Calculated properties

formula  symmetry  theory  result  experiment
tin(II) telluride (SnTe)  R3m  HSE06  calculated smallest direct gap 0.34 eV; calculated SOC-corrected band gap 0.18 eV  SnTe (NaCl type, Fm-3m): band gap = 0.18 eV (at L); SnTe (rock salt, Fm-3m): band gap = 0.18 eV
AgPPtS2  Cmc21  HSE06  calculated smallest direct gap 1.30 eV; calculated SOC-corrected band gap 0.94 eV  -
CeO3Rb2  C2/m  r2SCAN  calculated smallest direct gap 2.49 eV  -
CeCr4Mn3O12  Im-3  r2SCAN+U  calculated smallest direct gap 1.47 eV  -
GeO5Sc2  Amm2  r2SCAN  calculated smallest direct gap 3.42 eV  -
AgInTe3Zn  I-42d  HSE06  calculated smallest direct gap 1.23 eV; crystal density 5.73 g/cm3; decomposition energy (negative if stable) 10 meV per atom  -
Na2Nb4O11  R-3c  r2SCANh  calculated smallest direct gap 4.21 eV; calculated SOC-corrected band gap 3.96 eV; crystal density 4.85 g/cm3; decomposition energy (negative if stable) 7 meV per atom  Na2Nb4O11 (C2/c): band gap = 3.6 eV (powder), density = 4.82 g/cm³ (X-ray density)
ordered Ba2GeTe2.5Se1.5  P1  HSE06  calculated smallest direct gap 1.46 eV  -